Calculated properties

Calculations on rhombohedral ordered Zr0.5Ti0.5N in R-3m, rhombohedral ((0001) biaxial strain, ε = +1%) with LDA yield a lattice strain Δd/d0 of the (0001) planes of -0.838 %. Calculations on B3SbP4 in P-4m2 with GFN1-xTB (tight binding) yield a cell volume per atom of 14 A^3/atom. With PBE, we obtain for monoclinic ordered Mg0.5Zn0.5O in Cm, monoclinic (Cm ordered phase, 54% dissimilar pairs) a cell volume per atom of 12 A^3/atom. With PBE, we obtain for Ru5Co3Al8 in Pmmm (remark: doubtful: it includes the strain energy of another functional's geometry) a ΔEf of -0.6 eV/atom. With rev-vdW-DF2, we obtain for Mo2S3Se in P21/m (-2.4% biaxial strain in the (001) plane) a calculated band gap of 0.9 eV. Experiment gives Mo2S3Se (alloy, P63/mmc) an optical gap of 1.79 eV (1 layer, photoluminescence). Calculations on SiSe2 in P3121 (+0.5% biaxial strain in the (0001) plane) with GW (G0W0@PBEsol) yield a calculated band gap of 2.3 eV. As measured, unstrained SiSe2 (phase not stated) has a band gap of 2.4 eV. Calculations on Cs2LiLuCl6 in R-3m (+2.4% uniaxial strain along [11-20], other dimensions held) with PBE yield a calculated band gap of 5.2 eV. With PET-OMat-S (machine-learned potential), we obtain for monoclinic Ta2VMoP4 in Pm, monoclinic an incompressibility of 165 GPa. Calculations on orthorhombic Pd3Cu in Cmmm, orthorhombic with PBEsol yield a cell volume per atom of 14 A^3/atom. With PBE, we obtain for tetragonal Li2Pt4BiAsO8 in P4mm, tetragonal a density ρ of 9.501 g/cm3, an avg. NN distance rNN of 2.008 angstrom, a unit cell dimension a of 6.923 angstrom, a lattice constant c of 4.398 angstrom and an average nearest-neighbor distance at the 4-coordinate Pt site of 2.036 angstrom. With PBEsol, we obtain for a 2D sheet of InSbSTe2 (same cell size and shape as BiSbSTe2) (remark: doubtful) an E_vac − E_VBM of 4.8 eV. With LDA, we obtain for cubic ZrIr4Zn in F-43m, cubic a unit cell dimension a of 7.248 angstrom, a density ρ of 16.14 g/cm3, an avg. NN distance rNN of 2.703 angstrom, a minimum first-shell distance around Zn of 3.004 angstrom and a d_max from Zn to its first coordination shell of 3.138 angstrom. Calculations on monoclinic Al2GaP2As in Cm, monoclinic with GFN1-xTB (tight binding) yield a cell volume per atom of 22 A^3/atom. Calculations on monoclinic Ge2Bi2Se2Te3 in Cm, monoclinic with PBE (remark: doubtful: it includes the strain energy of another functional's geometry) yield a ΔEf of -0.2 eV/atom. Calculations on Ru5Ni in P-6m2 with SevenNet-0 (machine-learned potential) yield a cell volume per atom of 13 A^3/atom. Calculations on orthorhombic CuBiO2 in Immm, orthorhombic (under biaxial strain of -2.25% in the (010) plane, other dimensions fixed) with PBEsol yield a direction-averaged hole mass mh (harmonic mean) of 1.246 m_e, an E(ε) − E(0) of 11.85 meV per atom and a half-trace of the in-plane stress tensor (compression negative) of -5.065 GPa. With PBE, we obtain for tetragonal TlGa2Sb3 in I-4m2, tetragonal a ΔEf of 0.0 eV/atom. Calculations on a 2D sheet of SnPtTe4 with PBEsol yield an avg. NN distance rNN of 2.718 angstrom, a thickness d from the bottommost to the topmost atom of 3.300 angstrom, a unit cell dimension a of 3.982 angstrom, a lattice parameter b of 6.961 angstrom and an average nearest-neighbor distance at the 3-coordinate Te site of 2.798 angstrom. With PBEsol, we obtain for wurtzite GaN ((0001) biaxial strain, ε = +0.5%) (remark: without LO-TO splitting) a maximum zone-center phonon frequency (no LO-TO splitting) of 673 cm^-1. When unstrained GaN (P63mc) is measured, the highest zone-centre phonon is 692 cm⁻¹ (300 K, inelastic x-ray scattering). With vdW-DF-C09, we obtain for CaF2-type NiSi2 (remark: without LO-TO splitting) a maximum zone-center phonon frequency (no LO-TO splitting) of 335 cm^-1. Calculations on rhombohedral Ca3WO6 in R-3, rhombohedral with WC yield a calculated band gap of 3.4 eV. In experiments on Ca3WO6 (P21/c), the band gap is 3.6 eV (powder, diffuse reflectance). Calculations on Au3In3Sb2 in Pmm2 with MACE-MPA-0 (machine-learned potential) yield a minimum optical phonon frequency ω_min at the Γ point (imaginary modes negative) of 10.38 cm^-1. Calculations on ScRh3Co3P4 in Pm (-1.2% uniaxial strain along [010]) with PBEsol yield a unit cell dimension a of 6.680 angstrom, a lattice parameter b of 3.507 angstrom, a lattice constant c of 6.680 angstrom, a density ρ of 7.992 g/cm3, an avg. NN distance rNN of 2.273 angstrom and a minimum first-shell distance around Co of 2.173 angstrom. Calculations on rhombohedral ordered K0.5Li0.5NbO3 in R3, rhombohedral with HSE06@PBE yield a calculated minimum direct band gap of 4.497 eV. With PET-OMat-S (machine-learned potential), we obtain for tetragonal Zr2PdNi in P4/mmm, tetragonal a minimum optical phonon frequency ω_min at the Γ point (imaginary modes negative) of 38.44 cm^-1. With PBE, we obtain for tetragonal FeCuZnAl in P4mm, tetragonal (P = 8 GPa) a unit cell dimension a of 2.671 angstrom, a lattice constant c of 6.862 angstrom, a density ρ of 7.181 g/cm3 and an avg. NN distance rNN of 2.541 angstrom. With PBE0@PBE, we obtain for ZrGeSi2O8 in C2 a calculated band gap of 7.3 eV. With SevenNet-0 (machine-learned potential), we obtain for tetragonal Ga6P5As in P-4m2, tetragonal a ΔEf of -0.4 eV/atom. Calculations on monoclinic HfVO4 in Pc, monoclinic with PBE yield a maximum local spin moment of 0.996 μB. Calculations on tetragonal ordered CdS0.5Se0.5 in P-4m2, tetragonal (P-4m2 ordered phase, 67% dissimilar pairs) with SCAN (remark: doubtful: it includes the strain energy of another functional's geometry) yield a total energy with respect to the I212121-ordered phase of 1.704 meV per atom. With PBE, we obtain for rhombohedral ScPd4AuZn2 in R-3m, rhombohedral (remark: without LO-TO splitting) a maximum zone-center phonon frequency (no LO-TO splitting) of 235 cm^-1. Calculations on wurtzite CdTe in P63mc, hexagonal (wurtzite starting geometry) with MACE-MPA-0 (machine-learned potential) yield a cell volume per atom of 37 A^3/atom. When CdTe (F-43m) is measured, the volume is 34.01 Å³/atom (diffraction).